First-principles data

* MgIn2VO6 [R3]: r2SCAN lattice constant a 5.271 Å, lattice constant c 13.94 Å
* tetragonal As2 Ba1 Ru1 Ta1 [I-4m2], substitutional Sb on the As site, 1 in 10: r2SCAN lattice constant a 3.990 Å, lattice constant c 14.30 Å, mean distance from the doped site to its 4 nearest neighbours 2.710 Å, change in volume per atom 1.697 %
* tetragonal Al1 Ga2 Ir3 [P4/mmm]: r2SCAN lattice constant a 3.014 Å, lattice constant c 9.056 Å, density 15.00 g/cm³, mean distance to the nearest neighbour 2.608 Å, shortest distance between two atoms 2.599 Å
* orthorhombic germanium disulfide [Fdd2]: r2SCAN lattice constant a 11.20 Å, lattice constant b 22.71 Å, lattice constant c 7.919 Å [experiment: a = 11.66, b = 22.34, c = 6.86 Å (diffraction, on the paper's own axes)]